Simulation summary

| compound | symmetry | case | functional | remark | result | observed |
|---|---|---|---|---|---|---|
| Cd3Al2Sn3C2 | P-6m2 | pressure: 3 GPa | r2SCAN+D3(BJ) | - | average DOS within approximately ±0.2 eV of the Fermi level 0.399 states/eV per atom | - |
| MoReSe4 | - | sheet, +1% biaxial strain in its plane | DFT (LDA) | - | average DOS within approximately ±0.2 eV of the Fermi level 0.442 states/eV per atom; strain energy 1.971 meV atom⁻¹; average in-plane stress (tensile positive) 1.177 N/m | - |
| Co2PtNi2 | R3m | (11-20) plane strained biaxially by +3.6%, remaining dimensions unchanged | DFT-PBEsol | - | average DOS within approximately ±0.2 eV of the Fermi level 1.322 states/eV per atom; spin polarization near EF -73.34 %; largest atomic spin magnetic moment 1.838 μB; strain energy 48.02 meV atom⁻¹; average in-plane stress (σxx + σyy)/2 (tensile > 0) 16.59 GPa | - |
| MgSiAs2 | R-3m | +2% equibiaxial strain in (0001) | WC | - | average DOS within approximately ±0.2 eV of the Fermi level 0.469 states/eV per atom; mean carrier speed at the Fermi energy 5.882 10⁵ m/s | - |
| WMoSiN | Pmm2 | +3% uniaxial strain along [010], other dimensions held | DFT-r2SCAN | - | average DOS within approximately ±0.2 eV of the Fermi level 0.406 states/eV per atom; mean carrier speed at the Fermi energy 3.852 10⁵ m/s | - |
| WNbS4 | P-6m2 | -0.5% biaxial strain in the (0001) plane | PBE+D3(BJ) | - | average DOS within approximately ±0.2 eV of the Fermi level 0.416 states/eV per atom; strain energy 0.923 meV atom⁻¹; average in-plane stress (σxx + σyy)/2 (tensile > 0) -1.391 GPa | - |
| AuO2 | Cmcm | -1.5% equibiaxial strain in (001) | rev-vdW-DF2 | - | average DOS within approximately ±0.2 eV of the Fermi level 0.797 states/eV per atom | - |
| BaCaNb2O6 | P4/mmm | +1.8% shear strain between [001] and [110] | DFT-PBEsol | - | average DOS within approximately ±0.2 eV of the Fermi level 0.236 states/eV per atom; strain energy 0.762 meV atom⁻¹; τ_shear 1.012 GPa | - |
| SnIn | C2/m | in the AgIn lattice | DFT-PBEsol | - | average DOS within approximately ±0.2 eV of the Fermi level 0.450 states/eV per atom | - |
| PdGe | P63/mmc | - | DFT-PBEsol | - | average DOS within approximately ±0.2 eV of the Fermi level 0.500 states/eV per atom; mean carrier speed at the Fermi energy 7.229 10⁵ m/s | - |
| AlGaAs2 | P4/mmm | - | PBE+D3 | - | average DOS within approximately ±0.2 eV of the Fermi level 0.505 states/eV per atom; mean carrier speed at the Fermi energy 6.947 10⁵ m/s; Hill-averaged shear modulus GH 22.26 GPa; Young's modulus (Voigt–Reuss–Hill average) 61.10 GPa; elastic constant C11 114.1 GPa; elastic constant C12 84.36 GPa | - |
| PbSiGe2 | P3m1 | - | DFT-PBE | - | average DOS within approximately ±0.2 eV of the Fermi level 0.188 states/eV per atom | - |
| Ba2PbGeO6 | P4/mmm | - | DFT-PBEsol | - | average DOS within approximately ±0.2 eV of the Fermi level 0.312 states/eV per atom | - |
| PtCu3 | R-3m | in the CoCu3 lattice | DFT-PBE | - | average DOS within approximately ±0.2 eV of the Fermi level 0.298 states/eV per atom; mean carrier speed at the Fermi energy 9.408 10⁵ m/s | - |
| WCrB8 | C2/m | (010) plane strained biaxially by +2.4%, remaining dimensions unchanged | DFT-PBEsol | - | average DOS within approximately ±0.2 eV of the Fermi level 0.110 states/eV per atom; strain energy 23.03 meV atom⁻¹; average in-plane stress (σxx + σyy)/2 (tensile > 0) 18.58 GPa | - |
| HfTi3N4 | Pm-3m | - | DFT-r2SCAN | - | average DOS within approximately ±0.2 eV of the Fermi level 0.426 states/eV per atom; Hill-averaged shear modulus GH 190.7 GPa; Young's modulus (Voigt–Reuss–Hill average) 469.3 GPa; elastic constant C11 627.5 GPa; elastic constant C12 121.6 GPa; elastic constant C44 157.6 GPa | - |
| TiRuNiAl | P4mm | - | LAK | - | average DOS within approximately ±0.2 eV of the Fermi level 0.307 states/eV per atom | - |
| NiAg | P63/mmc | - | DFT-PBE | doubtful | average DOS within approximately ±0.2 eV of the Fermi level 0.999 states/eV per atom; spin polarization near EF -53.87 % | - |
| GaP | P-6m2 | - | DFT-PBE | - | average DOS within approximately ±0.2 eV of the Fermi level 0.402 states/eV per atom; mean carrier speed at the Fermi energy 10.31 10⁵ m/s; Hill-averaged shear modulus GH 26.58 GPa; Young's modulus (Voigt–Reuss–Hill average) 70.64 GPa; energy relative to zinc blende 523.1 meV atom⁻¹; νH 0.329 | GaP (F-43m): shear modulus = 55.3 GPa (isotropic average of measured elastic constants), Young's modulus = 140 GPa, Poisson's ratio = 0.244 (isotropic average of measured elastic constants) |
| Zr2MoRh3 | R-3m | - | DFT-PBEsol | - | average DOS within approximately ±0.2 eV of the Fermi level 0.906 states/eV per atom | - |
| CuSn | R-3m | - | DFT-PBE | - | average DOS within approximately ±0.2 eV of the Fermi level 0.372 states/eV per atom; mean carrier speed at the Fermi energy 11.90 10⁵ m/s | - |
| Co4MgGe | P-6m2 | at 15 GPa | DFT (LDA) | - | average DOS within approximately ±0.2 eV of the Fermi level 1.545 states/eV per atom; spin polarization near EF -56.89 %; largest atomic spin magnetic moment 1.061 μB | - |
| L10 PtZn | - | +1% equibiaxial strain in (001) | PBEsol+SOC | - | average DOS within approximately ±0.2 eV of the Fermi level 0.218 states/eV per atom; mean carrier speed at the Fermi energy 10.47 10⁵ m/s | - |
| CaMnPb | P4/nmm | in the CaMnSn lattice | DFT-PBEsol | - | average DOS within approximately ±0.2 eV of the Fermi level 0.825 states/eV per atom; spin polarization near EF -29.19 %; largest atomic spin magnetic moment 3.539 μB | - |
| MnO2 | Pnnm | +1% uniaxial strain along [001] | DFT-PBEsol | - | average DOS within approximately ±0.2 eV of the Fermi level 0.218 states/eV per atom; largest atomic spin magnetic moment 2.445 μB; strain energy 0.840 meV atom⁻¹; uniaxial stress (tension positive) 3.617 GPa | unstrained MnO2 (P42/mnm): ordered moment = 2.34 μB (for Mn) |
| Nb2AsP | Imm2 | - | DFT-PBEsol | doubtful | average DOS within approximately ±0.2 eV of the Fermi level 0.172 states/eV per atom | - |
| collapsed tetragonal CaFe2As2 | I4/mmm | - | WC | - | average DOS within approximately ±0.2 eV of the Fermi level 0.486 states/eV per atom | - |
| Fe6PtCu | P4/mmm | - | vdW-DF-cx | - | average DOS within approximately ±0.2 eV of the Fermi level 1.177 states/eV per atom; spin polarization near EF -28.64 %; largest atomic spin magnetic moment 2.492 μB | - |
| In2GaN2Sb | P3m1 | - | DFT-PBE | doubtful | average DOS within approximately ±0.2 eV of the Fermi level 0.241 states/eV per atom | - |
| CoNiSi2 | Pmn21 | - | DFT-PBE | - | average DOS within approximately ±0.2 eV of the Fermi level 0.357 states/eV per atom | - |
| MgCu4Sn-type MgGdNi4 | - | - | LAK | doubtful: the average over energy may be far from the value at the Fermi level itself, and can even change the other way | average DOS within approximately ±0.2 eV of the Fermi level 0.611 states/eV per atom | - |
| TiMoN2 | P4/mmm | - | DFT-PBE | - | average DOS within approximately ±0.2 eV of the Fermi level 0.602 states/eV per atom; mean carrier speed at the Fermi energy 5.201 10⁵ m/s | - |